Simulation summary

Hf3ScN2S2 (P3m1) by optB86b-vdW -> energy of formation -1.86 eV/atom
LiO (P4_2/mnm), -1% isotropic strain within the (001) plane by HSE06 -> volume 9.6 Å³/atom; vs observed: unstrained LiO (P63/mmc): volume 8.37 Å³/atom (diffraction)
ordered Sc3Al0.5Ga0.5Si2 (C2/m), +1.6% isotropic strain within the (001) plane by PBEsol -> density of states within about 0.4 eV of the Fermi level 0.569 states/eV per atom, energy relative to the unstrained cell 7.207 meV/atom, mean in-plane stress, positive in tension 3.798 GPa
Al3Rh (Pm-3n) by PET-OMAD-S (machine-learned potential) -> volume 14.4 Å³/atom
Cd3Ni2Co (P4/mmm), constrained to the CoNi2Ga3 lattice by LDA -> density of states within about 0.2 eV of the Fermi level 0.595 states/eV per atom
Zn2BeSe3 (P3m1) by HSE06 -> volume 21.1 Å³/atom
VRhBa2O6 (Fm-3m) by PBEsol -> energy of formation -2.32 eV/atom
PtIrW2 (Pmmm) by WC -> energy of formation -0.25 eV/atom